Calculated properties

r²SCAN+rVV10 gives K2NiF4-type calcium orthosilicate a computed lowest direct band-gap energy E$_{dir}$ of 5.672 eV.

In experiments on unstrained LaNi2P2 (I4/mmm), the band gap is 0 eV (metallic, no gap). GGA-PBE predicts that LaNi2P2 [I4/mmm] (-1% uniaxial strain along [110]) has a computed bandgap energy of 0.00 eV.

LAK predicts that VTa$_2$N$_3$ [P-6, no. 174] (biaxial ε$_∥$ = -1.5%, (0001) plane) has an E$_{strain}$ of 10.21 meV per atom and an average in-plane stress (tensile positive) of -10.34 GPa.

PET-OMat-S (machine-learned potential) predicts that In2AlAs3 [P-3m1] has a wavenumber of the lowest-lying optical phonon at the Brillouin zone centre (negative if imaginary) of -36.64 cm-1.

GGA-PBE predicts that Zn$_2$SSe [P3m1, no. 156] (+1.5% [11-20] uniaxial strain) has an E$_{strain}$ of 1.104 meV per atom and a σ (uniaxial, tension positive) of 1.143 GPa.

GGA-PBEsol gives InGaAlN3 [Cc] (+2.4% biaxial strain in the (100) plane) a largest N–ligand distance in the first coordination shell of 2.189 Å and a strain component in the direction normal to (100) of -1.535 %.

GGA-PBE gives a sheet of SnMg$_2$Se$_6$O a computed lowest direct band-gap energy E$_{dir}$ of 1.581 eV.

GLLB-SC gives Ti$_2$ZrGeO$_8$ [P2, no. 3] (+3% [010] uniaxial strain) (remark: doubtful) a directional harmonic mean hole mass ⟨1/m$_h$*⟩⁻¹ of 3.759 m₀.